compound	observed	theory	calculated smallest direct gap [eV]
coesite (SiO2)	SiO2 (P42/mnm): optical gap 8.75 eV (single crystal, 290 K, optical absorption threshold)	DFT-HSE06	7.927